[rigid-ion Morse (force field)] hematite (ferric oxide), at 2.5 GPa: volume = 9.4 A^3/atom [experimental value: Fe2O3 (R-3c) at ambient pressure: volume = 10.04 Å³/atom (diffraction)]
[DFT-PBEsol] delafossite PdCoO2 (R-3m): volume = 10.1 A^3/atom
[SevenNet-0 (machine-learned potential)] monoclinic KBi2NbO6 (C2/m): volume = 16.4 A^3/atom
[DFT-PBEsol] orthorhombic V6Ni3Pt (Amm2): volume = 12.3 A^3/atom
[mBEEF] wolframite indium tantalate, +2% (010) biaxial strain: volume = 12.4 A^3/atom [experimental value: unstrained InTaO4 (P2/c): volume = 11.98 Å³/atom (diffraction)]
[DFT (r2SCAN)] monoclinic TlCuTiSe3 (P2_1/m): volume = 23.2 A^3/atom
[DFT-PBEsol] Pb6STe5 (C2/m), +2% biaxial strain in the (010) plane: volume = 32.6 A^3/atom
[EAM (force field)] orthorhombic PtPd2Al (Fmmm), uniaxially strained by -2% along [100] (remark: doubtful): volume = 14.8 A^3/atom